Simulation summary

## Tl2LiNa2Br5 (C2/m, no. 12)
HSEsol results
theoretical band gap: 3.7 eV

## Ag2CaBaTe2F2 (P4mm, no. 99)
r²SCAN results
theoretical band gap: 1.8 eV

## Sn3SeS5 (R3, no. 146), -1.5% uniaxial strain parallel to [11-20]
r2SCAN-L results
theoretical band gap: 1.4 eV

## InAg5 (P-62m, no. 189)
HISS results
theoretical band gap: 0.0 eV

## Bi2CuAgSe4 (I-4, no. 82), at 4 gigapascals
PBE0-1/3 results
theoretical band gap: 2.2 eV

## AlAgNiZr (P-3m1, no. 164)
HSE12s+SOC results
theoretical band gap: 0.0 eV

## Zn2SeCl2 (C2/m, no. 12)
HISS results
theoretical band gap: 1.9 eV

## rucklidgeite (PbBi2Te4) (R-3m)
HSE06 results
theoretical band gap: 1.0 eV
expt.: band gap 0.23 eV (an indirect gap, at 17 K, by angle-resolved photoemission, on a single crystal)

## PbRaSeO6 (P312, no. 149), with the lattice vectors of RaPbTeO6
HISS results
theoretical band gap: 3.1 eV

## MoS2 (R-3m, no. 166), with the lattice vectors of HfS2
HISS results
theoretical band gap: 0.0 eV

## AlPdO2 (P6_3/mmc, no. 194), with the lattice vectors of PdGaO2
HSE06 results
theoretical band gap: 0.0 eV

## MgCd3SSe3 (Pm, no. 6)
HSE06 results
theoretical band gap: 2.0 eV

## α-GeTe, (0001)-plane biaxial strain: +0.5%
BLYP results
theoretical band gap: 0.6 eV
expt.: unstrained GeTe (R3m): optical gap 0.5 eV

## AuPtLaAg (R3m, no. 160)
HSE12s results
theoretical band gap: 0.0 eV

## Heusler Co2FeGe (Fm-3m, no. 225)
PBEsol+SOC results
theoretical band gap: 0.0 eV

## A15 V3Sb (Pm-3n)
LDA (VWN) results
theoretical band gap: 0.0 eV
expt.: band gap 0 eV (A15, a metal, no gap)

## RuLiCl6 (P-1, no. 2)
r²SCAN results
theoretical band gap: 0.8 eV

## HfTi2S6 (P-31m), -1% biaxial strain in the (0001) plane
B1WC results
theoretical band gap: 1.0 eV

## HfTeSe2S2 (P-1)
HSE06+D3(BJ) results
theoretical band gap: 1.1 eV

## MoP2 (C2/m, no. 12)
HSE06 results
theoretical band gap: 0.0 eV
expt.: MoP2 (orthorhombic Cmc21): band gap 0 eV (metallic, no gap)

## SnPt3Ca2 (R-3m, no. 166)
HSE06 results
theoretical band gap: 0.0 eV

## Ge2N2O (Imm2), +0.8% biaxial strain in the (001) plane
SCAN0 results
theoretical band gap: 5.0 eV

## Zn3Be2Se5 (R3m, no. 160)
PBEsol results
theoretical band gap: 1.9 eV

## Ga2Se2Te (I4_1md, no. 109), (110)-plane biaxial strain: -1.5%
r²SCAN results
theoretical band gap: 2.0 eV